Q: What does MACE-MPA-0 (machine-learned potential) give for monoclinic SnGe₂O₆ (space group C2, No. 5)?
A: The Voigt–Reuss–Hill shear modulus is 16.75 GPa, the isotropic Young's modulus in the Voigt–Reuss–Hill (VRH) scheme is 41.41 GPa, the Poisson's ratio from the Hill-averaged bulk and shear moduli is 0.236, the longitudinal sound speed in the polycrystalline material is 3.385 km s⁻¹, the transverse elastic wave velocity in the polycrystal is 1.990 km s⁻¹ and the Debye temperature derived from elastic moduli is 262.3 K.

Q: What does GFN1-xTB (tight binding) give for fcc Ti?
A: The Voigt–Reuss–Hill shear modulus is 63.19 GPa, the isotropic Young's modulus in the Voigt–Reuss–Hill (VRH) scheme is 166.9 GPa, the structural energy difference ΔE relative to the hcp phase is -12.78 meV atom⁻¹, the Poisson's ratio from the Hill-averaged bulk and shear moduli is 0.321, the longitudinal sound speed in the polycrystalline material is 7.423 km s⁻¹ and the transverse elastic wave velocity in the polycrystal is 3.814 km s⁻¹.
Experimentally, Ti (P63/mmc) has a shear modulus of 44.8 GPa (polycrystal, 298 K), a Young's modulus of 103 GPa (in compression), a longitudinal speed of sound of 6 km/s (mean value) and a transverse speed of sound of 3.12 km/s (at room temperature). Experimentally, Ti (α hcp, P63/mmc) has a Poisson's ratio of 0.32.

Task: estimate the PET-OMat-S (machine-learned potential) result for Fe3CoNi3 (space group Cm).
Answer: Voigt–Reuss–Hill shear modulus 64.16 GPa, isotropic Young's modulus in the Voigt–Reuss–Hill (VRH) scheme 169.2 GPa, Poisson's ratio from the Hill-averaged bulk and shear moduli 0.319, longitudinal sound speed in the polycrystalline material 5.314 km s⁻¹, transverse elastic wave velocity in the polycrystal 2.741 km s⁻¹ and Debye temperature derived from elastic moduli 408.6 K

Q: What does PET-OMAD-S (machine-learned potential) give for monoclinic Cs₂Ge₂Cl₃Br₃ (space group Cm, No. 8)?
A: The Voigt–Reuss–Hill shear modulus is 9.07 GPa and the isotropic Young's modulus in the Voigt–Reuss–Hill (VRH) scheme is 22.28 GPa.